Calculated properties

orthorhombic Ca₃ZnF₈ (Cmmm) by SevenNet-l3i5 (machine-learned potential) => Hill shear modulus 26.35 GPa, Hill Young's modulus EH 70.36 GPa, VRH Poisson's ratio 0.335, vL (polycrystal) 5.889 km/s, transverse acoustic velocity vT in polycrystalline form 2.933 km/s, elastic Debye temperature θD 395.1 K
trigonal Se (P3121) by optB88-vdW (remark: doubtful: it relaxed to a cell whose proportions differ from the given one's by over 8%) => Hill shear modulus 14.86 GPa, Hill Young's modulus EH 37.04 GPa, elastic stiffness c11 30.08 GPa, elastic stiffness c12 9.86 GPa, elastic stiffness c13 23.50 GPa; vs experiment: shear modulus = 6.46 GPa (gray), Young's modulus = 23.4 GPa (trigonal, isotropic value calculated from elastic data), C11 = 19.8 GPa (single crystal), C12 = 7.1 GPa (hexagonal, single crystal, 300 K), C13 = 20.2 GPa (at room temperature, on a single crystal)
NaNbO2 (P63/mmc) by PET-OMat-S (machine-learned potential) => Hill shear modulus 88.92 GPa, Hill Young's modulus EH 219.3 GPa, elastic stiffness c11 343.3 GPa, elastic stiffness c12 77.38 GPa, elastic stiffness c13 23.73 GPa, elastic stiffness c33 306.0 GPa
orthorhombic Mo₂WN₃ (Cmc2₁) by MACE-MPA-0 (machine-learned potential) => Hill shear modulus 218.9 GPa, Hill Young's modulus EH 561.6 GPa, VRH Poisson's ratio 0.283, vL (polycrystal) 7.882 km/s, transverse acoustic velocity vT in polycrystalline form 4.336 km/s, elastic Debye temperature θD 669.4 K
ScAlO3 (P4/mbm) by MACE-MPA-0 (machine-learned potential) => Hill shear modulus 117.7 GPa, Hill Young's modulus EH 296.3 GPa, relative total energy (R-3c phase taken as zero) 128.9 meV/atom, VRH Poisson's ratio 0.258, vL (polycrystal) 9.321 km/s, transverse acoustic velocity vT in polycrystalline form 5.321 km/s; vs experiment: ScAlO3 (Pnma): longitudinal speed of sound = 9.25 km/s (polycrystal, bulk density 4.15 g/cm3); ScAlO3 (perovskite, Pnma): shear modulus = 140 GPa (isotropic aggregate), transverse speed of sound = 5.72 km/s (isotropic aggregate value)
hexagonal BaAgAs (P6₃/mmc) by r²SCAN => Hill shear modulus 32.69 GPa, Hill Young's modulus EH 80.65 GPa, elastic stiffness c11 111.8 GPa, elastic stiffness c12 34.62 GPa, elastic stiffness c13 25.91 GPa
KRbAu2 (Fm-3m) by r2SCAN+rVV10 => Hill shear modulus 9.93 GPa, Hill Young's modulus EH 25.48 GPa, elastic stiffness c11 28.69 GPa, elastic stiffness c12 15.03 GPa, elastic stiffness c44 12.76 GPa, VRH Poisson's ratio 0.283
orthorhombic CoNi₄Si₁₀ (Immm) by PBEsol => Hill shear modulus 67.62 GPa, Hill Young's modulus EH 178.2 GPa
GaAlS3 (Cm) by MACE-MPA-0 (machine-learned potential) => Hill shear modulus 30.54 GPa, Hill Young's modulus EH 80.08 GPa, VRH Poisson's ratio 0.311, vL (polycrystal) 5.844 km/s, transverse acoustic velocity vT in polycrystalline form 3.061 km/s, elastic Debye temperature θD 377.7 K
trigonal Zn₃STe₂ (P3m1) by Stillinger-Weber (force field) => Hill shear modulus 31.97 GPa, Hill Young's modulus EH 84.98 GPa, elastic stiffness c11 147.7 GPa, elastic stiffness c12 72.44 GPa, elastic stiffness c13 51.74 GPa, elastic stiffness c33 112.0 GPa
tetragonal In₂PF (P4/nmm) by SevenNet-l3i5 (machine-learned potential) => Hill shear modulus 12.59 GPa, Hill Young's modulus EH 34.81 GPa, elastic stiffness c11 71.99 GPa, elastic stiffness c12 41.69 GPa, elastic stiffness c13 29.59 GPa, elastic stiffness c33 99.29 GPa
zirconium nickel stannide half-Heusler by PBEsol => Hill shear modulus 79.58 GPa, Hill Young's modulus EH 199.4 GPa, elastic stiffness c11 257.7 GPa, elastic stiffness c12 72.95 GPa, elastic stiffness c44 72.02 GPa; vs experiment: shear modulus = 85 GPa (half-Heusler, isotropic polycrystal, printed as c44, RUS), Young's modulus = 214 GPa (half-Heusler, polycrystal, RUS)
hexagonal NaLiBa₆N₂ (P-6m2) by MACE-MPA-0 (machine-learned potential) => Hill shear modulus 5.92 GPa, Hill Young's modulus EH 14.82 GPa, elastic stiffness c11 17.33 GPa, elastic stiffness c12 5.98 GPa, elastic stiffness c13 1.21 GPa, elastic stiffness c33 41.29 GPa
cubic LiCdPdSn (F-43m) by PET-MAD-S 1.6 (machine-learned potential) => Hill shear modulus 28.75 GPa, Hill Young's modulus EH 76.57 GPa, elastic stiffness c11 90.17 GPa, elastic stiffness c12 68.53 GPa, elastic stiffness c44 53.97 GPa, VRH Poisson's ratio 0.332
rhombohedral palladous bromide (R-3m) by LDA (remark: doubtful: the cell is unstable against strain in DFT) => Hill shear modulus 12.05 GPa, Hill Young's modulus EH 33.46 GPa, elastic stiffness c11 70.51 GPa, elastic stiffness c12 43.99 GPa, elastic stiffness c13 38.25 GPa, elastic stiffness c33 67.99 GPa
monoclinic In₃GaSb₂Bi₂ (Cm) by PET-OMat-S (machine-learned potential) => Hill shear modulus 16.37 GPa, Hill Young's modulus EH 42.19 GPa